Simulation summary

We ran r2SCAN on orthorhombic RuInGa in Fdd2 and found that its volume is 16 Å³/atom. When monoclinic BrCl3O in P21 is calculated with rev-vdW-DF2, the volume is 26 Å³/atom. Measurements on PbSiO3 (P2/c) find a volume of 14.93 Å³/atom (diffraction). We ran PBE on orthorhombic PbSiO3 in Pnma and found that its volume is 16 Å³/atom. When monoclinic NaLiGeS3 in Cc is calculated with r²SCAN+rVV10, the volume is 22 Å³/atom. We ran r²SCAN+rVV10 on trigonal NaNi3CoO8 in P-3m1 and found that its volume is 10 Å³/atom. In the lab, KN3 (I4/mcm) shows a volume of 16.62 Å³/atom (diffraction). When KN3 in P2/m is calculated with r2SCAN, the volume is 17 Å³/atom. We ran PBE on hexagonal HfRuGe in P-62m and found that its volume is 16 Å³/atom. We ran r²SCAN+U+rVV10 on monoclinic Cs7Fe2Cl11 in C2/m and found that its volume is 32 Å³/atom. We ran r²SCAN+rVV10 on Gd8C8Br3 in Pmm2 and found that its volume is 20 Å³/atom. We ran r²SCAN+rVV10 on rhombohedral NaRuCl6 in R-3m and found that its volume is 28 Å³/atom. We ran r2SCAN on triclinic LuHf2TaO8 in P1 and found that its volume is 12 Å³/atom. We ran r2SCAN on LiLuAu2Cl6 in P-1 and found that its volume is 26 Å³/atom. When triclinic C7H8S2 in P1 is calculated with r²SCAN+D4, the volume is 12 Å³/atom. We ran r2SCAN on orthorhombic K2ZnO2 in Ibam and found that its volume is 17 Å³/atom. We ran r2SCAN on orthorhombic LaCu4Si4 in Cmcm (spin-restricted) and found that its volume is 16 Å³/atom. We ran r²SCAN+D4 on monoclinic (NS2F2)(AsF6) in P21/m and found that its volume is 15 Å³/atom.